| Crystal | Space group | Case | experiment | Functional | Remark | Result |
|---|---|---|---|---|---|---|
| MgZnO2 | P-6m2 | - | Mg0.5Zn0.5O (alloy): band gap 4.5 eV (film, metastable solid solution) | GGA-PBE | - | calculated Eg 1.31 eV |
| ordered Mg0.4Cd0.2Zn0.4S | Imm2, No. 44 | - | - | MACE-MPA-0 (machine-learned potential) | without LO-TO splitting | maximum zone-center phonon frequency (no LO-TO splitting) 370 cm⁻¹ |
| Sr2CuO4 | I4/mmm, No. 139 | - | - | rSCAN | doubtful | D(E) averaged from about 0.2 eV below to about 0.2 eV above EF 0.260 states/eV per atom |
| chalcopyrite CuGaSe2 | - | - | a = 5.618 Å, density 5.56 g/cm³ (chalcopyrite) | GGA-PBEsol | - | a-axis lattice constant 5.569 angstrom; c-axis length 11.07 angstrom; ρ_calc 5.631 g/cc; mean distance to the closest neighbouring atom 2.394 angstrom; distance from gallium to the closest atom in its first coordination shell 2.434 angstrom; longest Ga–X distance (X = first-shell neighbor) 2.434 angstrom |
| ordered In0.5Ga0.5Se | P-6m2, No. 187 | - | - | PBE+D3(BJ) | - | bulk modulus B0 29 GPa |
| CuP2 | P21/c, No. 14 | - | CuP2 (monoclinic, P21/c): electronic permittivity 10.5 (film, 300 K, spectroscopic ellipsometry) | r²SCAN | doubtful | average ε∞ 14.52; static refractive index n(0) averaged over directions 3.810 |
| rock-salt TiN | Fm-3m | -1.5% biaxial strain in the (001) plane | unstrained TiN (Fm-3m): volume 9.49 Å³/atom (diffraction) | GGA-PBE | - | cell volume per atom 9.3 Å3/atom |
| Lu2O3 | P-4m2, No. 115 | - | Lu2O3 (Ia-3): bulk modulus 161 GPa (powder, sonic resonance) | GGA-PBEsol | - | bulk modulus B0 125 GPa |
| TaW3Ag | Cm, No. 8 | at 7.5 GPa | - | SevenNet-l3i5 (machine-learned potential) | - | cell volume per atom 16.3 Å3/atom |
| RuTiCN | P63mc | at 6 GPa | - | PET-OMAD-S (machine-learned potential) | - | cell volume per atom 9.7 Å3/atom |
| YScO3 | R-3c, No. 167 | - | - | LDA | - | energy relative to the R-3 phase 48.59 meV per atom |
| ordered AlP0.5Sb0.375As0.125 | R3m, No. 160 | -4.5% biaxial strain in the (0001) plane, other dimensions held | - | GGA-PBEsol | - | calculated Eg 0.00 eV |
| ordered Si0.5Sn0.5 | P3m1, No. 156 | - | - | GFN1-xTB (tight binding) | - | isotropic shear modulus μ (Hill approximation) 18.29 GPa; E_VRH 50.10 GPa; elastic tensor component C11 88.70 GPa; elastic tensor component C12 59.22 GPa; elastic tensor component C13 43.90 GPa; elastic tensor component C33 103.7 GPa |
| ordered Ba0.5Sr0.5TiO3 | P4/mmm, No. 123 | - | - | GGA-PBEsol | doubtful: the cells may differ in a second way, such as a distortion that only some of them made, so their differences needn't come from the stated change | ρ_calc 5.651 g/cc; mean distance to the closest neighbouring atom 2.131 angstrom |
| ordered PtSi0.5Ge0.5 | Pmc21, No. 26 | -0.75% uniaxial strain along [100] | - | GGA-PBE | - | longest Si–X distance (X = first-shell neighbor) 2.985 angstrom; strain averaged over the two transverse directions 0.282 % |
| Mn3CdO6 | Cmmm | - | - | PBE+U | - | magnetization M 1.10 μB/atom |